1. Al7N2P3As2 (Cm): PBEsol hole effective mass mh* harmonically averaged over directions 0.474 m0
2. HfLaNO2 (Pmma): revTPSS hole effective mass mh* harmonically averaged over directions 0.575 m0
3. WMoS2Se2 (P3m1), at 2 GPa: GFN1-xTB (tight binding) hole effective mass mh* harmonically averaged over directions 0.595 m0
4. ScGaAl2N4 (Pm), +1.8% shear strain between [001] and [010]: PW91 (remark: doubtful) hole effective mass mh* harmonically averaged over directions 1.642 m0
5. HgMg2S2Se (Cm): LDA hole effective mass mh* harmonically averaged over directions 0.422 m0, G_VRH 16.84 GPa, modulus of elasticity (Hill average) 46.14 GPa, ν (Hill average) 0.370, longitudinal wave speed cL in a polycrystal 4.224 km/s
6. Pb2SSe (P-3m1): GLLB-SC hole effective mass mh* harmonically averaged over directions 0.316 m0
7. Y2AlN3 (Immm): mBJ hole effective mass mh* harmonically averaged over directions 0.519 m0
8. cubic GaN: PBE hole effective mass mh* harmonically averaged over directions 0.305 m0, G_VRH 97.17 GPa, modulus of elasticity (Hill average) 247.6 GPa, C11 258.7 GPa, C12 144.8 GPa, C44 138.9 GPa [experiment: C11 = 285 GPa (4.7 K, picosecond acoustics); GaN (F-43m): Young's modulus = 293 GPa (film, Berkovich nanoindentation), C12 = 149 GPa (film, 515 nm, 295 K, surface Brillouin scattering), C44 = 157.7 GPa (film, 515 nm, 295 K, surface Brillouin scattering); GaN (hexagonal, P63mc): shear modulus = 121 GPa (Voigt average of measured single-crystal stiffnesses); GaN (phase not stated): hole mass = 0.6 m_e (4 K)]
9. vacancy-ordered double perovskite PbCs2Cl6, uniaxial strain ∥ [111]: +1.5%: RPBE (remark: doubtful) hole effective mass mh* harmonically averaged over directions 2.246 m0
10. SnZn2SiO6 (R3), under biaxial strain of +0.8% in the (0001) plane: PBE+D3(BJ) hole effective mass mh* harmonically averaged over directions 2.156 m0
11. TaBiBa2O6 (R-3), under biaxial strain of -3% in the (0001) plane: vdW-DF2 hole effective mass mh* harmonically averaged over directions 0.454 m0, elastic strain energy 20.33 meV/atom, mean in-plane stress σ∥ (positive = tensile) -6.269 GPa
12. GeFCl (P4/nmm): r2SCAN (remark: doubtful) hole effective mass mh* harmonically averaged over directions 0.786 m0
13. NbTaLi2O6 (R3), under 5 GPa pressure: rev-vdW-DF2 hole effective mass mh* harmonically averaged over directions 1.730 m0
14. Sn2Zn4SiGeO12 (R3), under 2.5 GPa pressure: PBE hole effective mass mh* harmonically averaged over directions 2.634 m0
15. TlBr (F-43m): revPBE hole effective mass mh* harmonically averaged over directions 1.516 m0 [experiment: TlBr (cubic, Pm-3m): hole mass = 0.7 m_e (polaron)]
16. alpha-PbO2-type SiO2: PBEsol hole effective mass mh* harmonically averaged over directions 1.030 m0, G_VRH 220.5 GPa, modulus of elasticity (Hill average) 534.5 GPa, ν (Hill average) 0.212, longitudinal wave speed cL in a polycrystal 11.83 km/s [experiment: SiO2 (amorphous): Young's modulus = 70 GPa (293 K), Poisson's ratio = 0.17 (glass); SiO2 (amorphous, fused quartz): longitudinal speed of sound = 5.96 km/s; SiO2 (amorphous, vitreous silica): shear modulus = 31.3 GPa (298 K, under 100 ppm water)]
17. AlScInN3 (P3m1), at the lattice parameters of InGaAlN3: PBE hole effective mass mh* harmonically averaged over directions 0.616 m0
18. ordered In0.5Al0.5N (P3m1), uniaxial strain ∥ [1-100]: +1.5%: PBE+D3(BJ) hole effective mass mh* harmonically averaged over directions 0.428 m0, elastic strain energy 1.863 meV/atom, uniaxial stress σ (positive in tension) 3.063 GPa
19. AlSc5N6 (C2/m), uniaxial strain ∥ [100]: +0.5%: PBE (remark: doubtful: the gap is so narrow that the bands may be inverted) hole effective mass mh* harmonically averaged over directions 0.333 m0
20. GaAlP2 (P3m1): MS2 hole effective mass mh* harmonically averaged over directions 0.344 m0
21. LuF3 (P-3m1): PBE (remark: doubtful) hole effective mass mh* harmonically averaged over directions 2.401 m0
22. NbTaO5 (C2/m), uniaxial strain ∥ [010]: -1.2%: r2SCAN hole effective mass mh* harmonically averaged over directions 1.897 m0, elastic strain energy 3.776 meV/atom, uniaxial stress σ (positive in tension) -6.193 GPa
23. BaSrSnZrO6 (Pmmm): PBEsol (remark: doubtful) hole effective mass mh* harmonically averaged over directions 1.156 m0
24. InGaP2 (Cm), +0.75% uniaxial strain along [100]: PBE hole effective mass mh* harmonically averaged over directions 0.174 m0, elastic strain energy 0.394 meV/atom, uniaxial stress σ (positive in tension) 0.750 GPa